{"formula": "Na6Hg5O8", "sg": "C2/m", "xc": "r2SCAN meta-GGA", "net magnetic moment μ [μ_B/atom]": 0.0}
{"formula": "CoMoI5", "sg": "Ama2", "xc": "r2SCAN+U+rVV10", "ρ [g/cc]": 4.76}
{"formula": "CaFeO2Br", "sg": "P4mm, tetragonal", "xc": "r2SCAN linear response", "width of the magnon spectrum calculated by linear response [meV]": 123, "Weiss temperature from linear-response exchange parameters [K]": -1003, "magnon velocity from linear response [km/s]": 50.1}
{"formula": "Na2Co5I12", "sg": "P2/m, monoclinic", "xc": "r2SCAN+U", "ρ [g/cc]": 4.65, "E_compound − E_competing phases [meV atom⁻¹]": 24}
{"formula": "Co2Pt", "sg": "Cmcm, orthorhombic", "xc": "r2SCAN meta-GGA", "ρ [g/cc]": 13.87, "E_coh [eV per atom]": 5.12, "D(EF) [per eV per atom]": 0.702}
{"formula": "NiCo3O3F2", "sg": "P3m1", "xc": "r2SCAN+rVV10", "ρ [g/cc]": 5.92, "E_compound − E_competing phases [meV atom⁻¹]": 108, "E_coh [eV per atom]": 4.83}
{"formula": "Gd2NiPt", "sg": "Amm2, orthorhombic", "xc": "r2SCAN meta-GGA", "highest magnetic moment on any atom [Bohr magnetons]": 7.16, "volume magnetization μ0M [T]": 2.00, "abs(P(EF)) [%]": 7, "min(E_non-FM) − EFM [meV per magnetic atom]": 11}
{"formula": "NaMnVO4", "sg": "C2/c", "xc": "r2SCAN+U", "volume per atom [A^3/atom]": 13, "lab value": "NaMnVO4 (Pnma): volume = 12.49 Å³/atom (293 K, diffraction)"}